revPBE gives BaZnNF [P4/nmm, #129] a harmonic average of the effective mass of holes over crystal directions of 0.884 m₀.

DFT (PBEsol) gives ordered Hf0.5Zr0.5N [P-6m2, #187] (uniaxially strained by -3% along [0001]) a density of states within about 0.4 eV of the Fermi energy of 0.224 states/eV per atom, an energy difference ΔE with respect to the unstrained lattice of 17.50 meV atom⁻¹ and an axial stress under uniaxial loading (tensile positive) of -16.37 GPa.

MACE-MPA-0+D3(BJ) (machine-learned potential) predicts that ordered InSe0.75S0.25 [P3m1, #156] has a lowest zone-center optical phonon frequency (negative if imaginary) of 19.80 cm^-1.

DFT (PBE) predicts that ordered Ge1.5Si1.5N4 [R-3m, #166] has a harmonic average of the effective mass of holes over crystal directions of 0.851 m₀.

HSE06@PBE gives HfPtS2Se2 [P2/m, #10] a calculated VBM–CBM gap of 0.9 eV.

DFT (PBEsol) predicts that RuAl2 [I4/mmm] (+2% uniaxial strain along [100], other dimensions held) (remark: without LO-TO splitting) has a highest-frequency Γ mode without LO–TO splitting of 442 cm^-1.

HSE06 hybrid DFT predicts that MgNiTi2O6 [R3, #146] ((0001) in-plane biaxial strain of -1%) has a magnetic moment of 0.2 μB per atom.

DFT (PBEsol) gives ordered Sc0.875Al0.125N [C2/m, #12] (uniaxially strained by +1% along [010]) a cell length a of 13.62 Å, a lattice parameter b of 3.158 Å, a lattice constant c of 10.35 Å, a density of 4.326 g/cm³, an average nearest-neighbor distance ⟨dNN⟩ of 2.187 Å and a minimum distance from N to its nearest neighbors of 2.155 Å.

In experiments on Si3N4 (P63/m), the volume is 10.40 Å³/atom (295 K, diffraction). TPSS gives willemite-II trisilicon tetranitride a volume per atom of 10 Å3/atom.

r2SCAN meta-GGA gives ordered In0.2Sc0.8N [R-3m, #166] a harmonic average of the effective mass of holes over crystal directions of 0.404 m₀.

In the lab, Si (R-3) shows a bulk modulus of 108 GPa (Si-XII (r8), pressure derivative fixed at 5, compression). DFT (PBEsol) predicts that elemental silicon-XII has a compression modulus of 86 GPa.

DFT (PBEsol) gives Cs3HoBr6 [Fm-3m, #225] (1.5 GPa) a calculated VBM–CBM gap of 0.8 eV.